| compound | space group | case | measured | theory | remark | result |
|---|---|---|---|---|---|---|
| In4GaP5 | I-4 | - | - | PBEsol | - | lowest optical phonon at the zone centre (negative if imaginary) 76.02 cm⁻¹ |
| GaAl3PN3 | Pm | - | - | PET-OMAD-S (machine-learned potential) | without LO-TO splitting | top optical phonon 684 cm⁻¹ |
| orthorhombic TiWTa2C4 | Cmmm | - | - | HSE06 | - | density of states within about 0.2 eV of the Fermi level 0.249 states/eV per atom |
| scheelite-type ScVO4 | I41/a | +1.5% biaxial strain in the (001) plane, other dimensions held | unstrained ScVO4 (I41/amd): optical gap = 3.49 eV (77 K, lowest band of the luminescence excitation spectrum) | HSE06 | - | computed band gap 4.08 eV |
| VAu | P4/nmm | on the lattice of TiAu | - | HISS | - | computed band gap 0.00 eV |
| rhombohedral Sn4MgSe5 | R-3m | (0001) plane strained biaxially by +1% | - | PBEsol | without LO-TO splitting | top optical phonon 222 cm⁻¹ |
| monoclinic ordered Ga0.5Al0.5BP2 | Pm | - | - | HSE06 | doubtful: it includes the strain energy of another functional's geometry | energy of formation -0.24 eV per atom |
| rhombohedral SnCa3Sr3S8 | R-3m | +1.5% axial strain in the [11-20] direction | - | r2SCAN | - | computed smallest direct gap 1.475 eV |